First-principles data

At the LAK level, Al3 Rh1 Ru2 [P-3m1] shows a calculated band gap of 0.0 eV.
At the HSE06 level, a 2D form of S1 Se3 Sn1 Ti1 (uniaxial strain ε_xx = -1%, x ∥ shortest lattice vector) shows an electron work function of 5.9 eV.
According to PET-MAD-S 1.6 (machine-learned potential), Cr1 Mo1 O6 [Cmmm] has a V/N of 14 A^3/atom.
At the PBE level, CoVO4 [Cmmm] shows a ΔH_f of -1.8 eV per atom.
According to rigid-ion Morse (force field), Ba3 O9 Ti2 Zr1 [Pmm2] (uniaxially strained by -1% along [001]) (remark: doubtful) has a strain energy E_s of 0.990 meV/atom and a uniaxial normal stress (compression negative) of -2.367 GPa.
According to HSE06@PBE, a 2D form of Cd1 O4 Pb3 (+2.4% in-plane biaxial strain) has a calculated minimum direct band gap of 2.568 eV.
At the PBE level, CaCu3Pt4O12 [Im-3] (on the lattice of CaCu3Mn4O12) shows a maximum spin magnetic moment on a single atom of 0.511 Bohr magnetons.
According to LDA, double perovskite Cs2KInF6 (+4.5% shear, axes [110] and [001]) has a conduction-band effective mass of 0.67 m_0.
At the PBE level, cristobalite-type BPO4 [I-4] (-1% biaxial strain in the (001) plane) (remark: without LO-TO splitting) shows a highest-frequency Γ mode without LO–TO splitting of 1086 cm⁻¹.
At the r2SCAN level, Ba4 O15 Pb1 Sn5 [P4/mmm] (+2.25% shear, axes [100] and [001]) shows a calculated band gap of 1.7 eV.
According to PBE, rhombohedral BaTiO3 [R3m] (-0.8% biaxial strain in the (10-10) plane) (remark: doubtful) has a hole effective mass (harmonic mean over directions) of 1.276 m_0.
Experimentally, Li2 O5 Si2 (Ccc2) has a formation enthalpy of -2560 kJ/mol (powder, 298.15 K, hydrofluoric acid solution calorimetry). According to PBE+D3(BJ), Li2 O5 Si2 [Ccc2] (remark: doubtful: it includes the strain energy of another functional's geometry) has a ΔH_f of -2.7 eV per atom.